## monoclinic Nb2V2CN3 (space group Pm)
DFT-PBEsol results
formation energy: -1.00 eV/atom

## monoclinic CoGe2I6 (space group C2/m)
DFT (r2SCAN) results
remark: doubtful: it includes the strain energy of another functional's geometry
formation energy: -0.44 eV/atom

## orthorhombic Ir6Zn3Al2Ga (space group Immm), +1.2% shear, axes [001] and [010]
DFT (LDA) results
density of states within about 0.4 eV of the Fermi level: 0.317 states/eV per atom

## orthorhombic ordered Mg0.75Zn0.25Se (space group Amm2)
CHGNet 0.3.0 (machine-learned potential) results
volume: 27.3 Å³/atom

## SrLaAsS (space group R3m)
SevenNet-0 (machine-learned potential) results
formation energy: -1.78 eV/atom

## D022 VNi3, (001) biaxial strain, ε = -0.75%
PET-OMAD-S (machine-learned potential) results
lowest optical phonon at the zone centre (negative if imaginary): 210.9 cm⁻¹

## tetragonal Zr5MoSi4 (space group P4/m)
hybrid DFT (HSE06) results
calculated band gap: 0.00 eV

## trigonal LaHfNbO6 (space group P-31c), (0001) biaxial strain, ε = -1%
SevenNet-l3i5+D3(BJ) (machine-learned potential) results
volume: 14.2 Å³/atom

## tetragonal Mg2YSi2 (space group P4/mmm), (001) biaxial strain, ε = -1.6%
hybrid DFT (HSE06) results
calculated band gap: 0.00 eV

## trigonal TiTa2Mo6 (space group P-31m)
DFT-PBEsol results
lowest optical phonon at the zone centre (negative if imaginary): 117.5 cm⁻¹
resistivity from phonons at 300 K (in the basal plane): 7.848 μΩ cm
resistivity from phonons at 300 K (along c): 6.763 μΩ cm
electron-phonon coupling constant λ: 0.337
electrons' mean free path at 300 K: 11.31 nm

## HfTi3N4 (space group Pm-3m)
DFT-PBEsol results
density of states within about 0.2 eV of the Fermi level: 0.421 states/eV per atom

## rhombohedral Au3GaAlSb5 (space group R3m)
DFT (r2SCAN) results
density of states within about 0.2 eV of the Fermi level: 0.498 states/eV per atom

## rhombohedral SrIn2SnO6 (space group R-3)
DFT (r2SCAN) results
volume: 15.6 Å³/atom

## rhombohedral GaAl4P4Sb (space group R3m)
DFT (r2SCAN) results
formation energy: -0.55 eV/atom

## rhombohedral tetraaluminium tricarbide, +1.2% uniaxial deformation along [11-20]
PBEsol+D3 results
calculated band gap: 1.07 eV
expt.: unstrained Al4C3 (R-3m): band gap = 2.3 eV (single crystal, optical absorption)

## Pt (space group Fm-3m)
DFT-PBEsol results
phonon-limited resistivity at 300 K: 7.8 μΩ cm
expt.: resistivity = 10.6 μΩ cm (bulk)

## tetragonal YNi2B2C (yttrium nickel borocarbide) (space group I4/mmm), +2.4% biaxial strain in (100), no Poisson relaxation
CHGNet 0.3.0 (machine-learned potential) results
energy relative to the unstrained cell: 10.90 meV/atom
mean in-plane stress, positive in tension: 6.907 GPa

## monoclinic Pb2Sb2O7 (lead pyroantimonate) (space group C2/m)
hybrid DFT (HSE06) results
formation energy: -1.16 eV/atom

## cubic SrMgTi2O6 (space group Fm-3m)
r²SCAN+D3(BJ) results
volume: 11.4 Å³/atom

## tetragonal ZrPbO4 (space group I-4m2)
DFT (r2SCAN) results
density: 6.579 g/cm³
mean distance to the nearest neighbour: 2.103 Å
mean distance from Pb to its 6 nearest neighbours: 2.167 Å
mean distance from Zr to its 6 nearest neighbours: 2.114 Å

## Sn2Pb3GeTe6 (space group P1)
DFT (r2SCAN) results
transverse speed of sound in a polycrystal: 1.581 km/s
elastic Debye temperature: 161.8 K

## tetragonal Bi2O2Te (bismuth oxytelluride) (space group I4/mmm)
hybrid DFT (HSE06) results
calculated smallest direct gap: 1.717 eV

## monoclinic AlSbO2 (space group C2/m)
HISS results
density of states within about 0.4 eV of the Fermi level: 0.118 states/eV per atom
highest zone-centre vibration of the computed cell: 665.1 cm⁻¹

## orthorhombic LiSrP (space group Cmcm)
HSE06@PBE results
calculated band gap: 2.08 eV

## tetragonal SrCu2GeP (space group I4mm)
DFT-PBEsol results
density of states within about 0.2 eV of the Fermi level: 0.244 states/eV per atom
shear modulus (Hill average): 59.17 GPa
Young's modulus (Hill average): 145.6 GPa
elastic constant C11: 170.5 GPa
elastic constant C12: 40.60 GPa
elastic constant C13: 58.44 GPa

## orthorhombic Ba4SiGeO8 (space group Pmn21)
DFT-PBEsol results
remark: doubtful: the cell and its end members may not have kept one structure
energy of mixing from Ba2SiO4 and Ba2GeO4 in the Pnma structure: 3.156 meV/atom

## orthorhombic TiMoC (space group Pmn21)
r²SCAN+SOC results
density of states within about 0.2 eV of the Fermi level: 0.306 states/eV per atom

## rhombohedral LiInO2 (lithium indate) (space group R-3m)
hybrid DFT (HSE06) results
calculated band gap: 4.01 eV
expt.: LiInO2 (I41/amd): optical gap = 4.0 eV (from a Tauc plot, at an unstated temperature, by diffuse reflectance, on a powder)

## tetragonal TiPd2Zn (space group P4/mmm)
PET-OMAD-S (machine-learned potential) results
formation energy: -0.58 eV/atom

## Ti5VCN5 (space group P3m1)
SevenNet-0 (machine-learned potential) results
lowest optical phonon at the zone centre (negative if imaginary): 86.93 cm⁻¹

## orthorhombic Ba2CaO3 (space group Immm)
r²SCAN+D4 results
calculated smallest direct gap: 2.473 eV

## rhombohedral Na2MgSnBr6 (space group R3)
DFT-PBEsol results
elastic constant C13: 19.84 GPa
elastic constant C33: 35.08 GPa
elastic constant C44: 11.81 GPa
Poisson's ratio (Hill average): 0.334
longitudinal speed of sound in a polycrystal: 3.130 km/s
transverse speed of sound in a polycrystal: 1.561 km/s